First-principles data

AM05 predicts that TaW2Mo (Fm-3m) has a density of states within about 0.2 eV of the Fermi level of 0.406 states/eV per atom and a mean Fermi velocity of 8.030 10⁵ m/s.
r²SCAN predicts that the (001) face of monoclinic Na2IrO4 (C2/m) (15.7 Å thin film) has a work function of 4.55 eV.
r²SCAN predicts that triclinic HfZrNbVN4 (P1) has a volume of 11.0 Å³/atom.
GGA-PBEsol predicts that Al substituting for Co in CdCo2F6 (P-31m) (1 in 6) (remark: doubtful: it relaxed to a cell whose proportions differ from the given one's by over 8%) has a substitution energy of -5.79 eV.
PBE0 predicts that a Cd-on-Tl substitution in orthorhombic TlHgAsS3 (Cmce) (25% Cd doping) (remark: doubtful) has a net spin moment of the cell of 0.500 μB and a largest spin moment on one atom of 0.167 μB.
HSE06 gives the (110) surface of MoAs2 (Cmc21) (9.3 Å film) a calculated band gap of 0.00 eV. Experiment gives bulk MoAs2 (C2/m) a band gap of 0 eV (a metal, no gap).
GGA-PBEsol gives monoclinic LiTlHgTe2 (C2/m) a calculated band gap of 0.57 eV.
N12 gives cubic K2MnCl6 (Fm-3m) a volume of 25.7 Å³/atom. Experimentally, it has a volume of 24.92 Å³/atom (diffraction).
r2SCAN+D3(BJ) gives a neutral K monovacancy in rhombohedral KTiS2 (R3m) (28-atom supercell, elemental reference states) a formation energy of 0.96 eV.
rev-vdW-DF2 gives Ta substituting for Nb (next to 13 Nb and 1 Pd) in Nb2Pd (P4/nmm) (1 in 16) a density of states within about 0.4 eV of the Fermi level of 0.836 states/eV per atom.
HSE06 predicts that the (110) face of tetragonal La2O (P4/mmm) (12.8 Å thin film) has a calculated band gap of 0.00 eV.
r²SCAN gives a Co substitutional in rhombohedral Bi (R-3m) (1 of 32 replaced) a substitution energy of 2.57 eV.
HSE06 gives orthorhombic Ba2WO5 (Pnma) (remark: doubtful: it includes the strain energy of another functional's geometry) a formation energy of -2.77 eV/atom.
HSEsol+SOC predicts that the (100) face of tetragonal HfGeSe (P4/nmm) (7.4 Å thin film) has an electron affinity of 4.49 eV.
GGA-PBEsol gives the (0001) surface of Co3Zn2Ge2 (R-3m) (19.3 Å film) a work function of 4.30 eV.
HSE06 gives the (110) face of orthorhombic ScCuSnS3 (Cmc2_1) (3.6 Å thin film) an electron affinity of 2.96 eV.
vdW-DF3-opt1 predicts that the (001) face of monoclinic Ti2V3C4 (C2/m) (19.0 Å thin film) has a work function of 3.35 eV.
GGA-PBEsol gives a neutral Pt-on-Cu antisite in HfPt6Cu (P4/mmm) (32-atom cell) a density of states within about 0.4 eV of the Fermi level of 0.804 states/eV per atom.
GGA-PBEsol predicts that the (100) face of tetragonal LaTiAlGe2 (I-4m2) (6.1 Å thin film) has a work function of 3.92 eV.
optB88-vdW predicts that a Ge-on-Al substitution (5-fold site) in monoclinic Y3Ag3Al8 (C2/m) (1 of 16 replaced) (remark: doubtful: it includes the strain energy of another functional's geometry) has a substitution energy of 0.36 eV.
SOGGA11 gives Pd2CoCuO4 (P2/m) (remark: doubtful: it includes the strain energy of another functional's geometry) an energy of mixing from PdCoO2 and PdCuO2 in the R-3m structure of 0.657 meV/atom.
r²SCAN gives a neutral interstitial H atom in tetragonal Mn2FeGa (P4/mmm) (32-atom supercell, elemental reference states) (remark: doubtful: it relaxed to a cell whose proportions differ from the given one's by over 8%) a formation energy of -0.33 eV.
LDA predicts that a N-on-C substitution (site 1 of 2) in hexagonal Ti4C3Bi (P6_3/mmc) (16.7% N doping) has a density of states within about 0.4 eV of the Fermi level of 0.517 states/eV per atom.
rVV10 gives a sheet of Li2PdI6 (P-31m) (1 layer) a cleavage energy of 0.26 J/m2.
TM predicts that a neutral Sc monovacancy in cubic Sc4Sn3 (I-43d) (28-atom supercell) (remark: doubtful: the average over energy may be far from the value at the Fermi level itself, and can even change the other way) has a density of states within about 0.4 eV of the Fermi level of 0.633 states/eV per atom.
HSE06 predicts that a Ti-on-Hf substitution in tetragonal HfCuGe2 (P4/nmm) (1 of 8 replaced) has a substitution energy of 0.45 eV.
r2SCAN+D3(BJ) gives an I-on-Se substitution (site 5 of 5) in trigonal Zr2Pt3S5Se5 (P3m1) (1 of 15 replaced) a lattice constant a of 3.669 Å, a lattice constant c of 28.20 Å, a mean distance from the doped site to its 3 nearest neighbours of 2.977 Å and a change in volume per atom of 1.076 %.
r²SCAN gives monoclinic BaAl4O7 (C2/c) a formation energy of -3.31 eV/atom.
r²SCAN gives a Rh-on-Mg substitution in NiAs-type MgTe (P6_3/mmc) (1 of 18 replaced) a substitution energy of 2.44 eV.
r²SCAN predicts that a neutral Ga-on-P antisite (next to 2 Al and 2 Ga) in Ga5Al3P2As6 (Pm) (32-atom cell, from the pure elements) (remark: doubtful) has a formation energy of 2.85 eV.
SOGGA predicts that Mn substituting for Ni in CoNi2Sn4 (R-3m) (1 in 8) (remark: doubtful: it includes the strain energy of another functional's geometry) has a substitution energy of 1.06 eV.
HSE06 predicts that tetragonal VAu8 (I4/mmm) (remark: not the ground state; doubtful: it includes the strain energy of another functional's geometry) has a formation energy of -0.07 eV/atom.